{"formula": "MgCd2ZnSe4", "sg": "Amm2", "xc": "PET-OMAD-S+D3(BJ) (machine-learned potential)", "lowest optical phonon at the zone centre (negative if imaginary) [cm⁻¹]": 30.33}
{"formula": "NaYAsBr", "sg": "R3m", "case": "+2% biaxial strain in the (0001) plane", "xc": "r2SCAN meta-GGA", "calculated smallest direct gap [eV]": 2.691}
{"formula": "Ni", "sg": "Fm-3m", "xc": "DFT-LDA", "elastic constant C12 [GPa]": 208.2, "elastic constant C44 [GPa]": 153.0, "largest spin moment on one atom [μB]": 0.578, "measured": "C12 150 GPa (rounded values), C44 124.2 GPa (single crystal, 298 K), ordered moment 0.62 μB (for Ni, neutron scattering)"}
{"formula": "C15 NbCr2", "sg": "Fd-3m", "case": "(111) biaxial strain, ε = -1%", "xc": "LDA (VWN)", "density of states within about 0.2 eV of the Fermi level [states/eV per atom]": 1.123}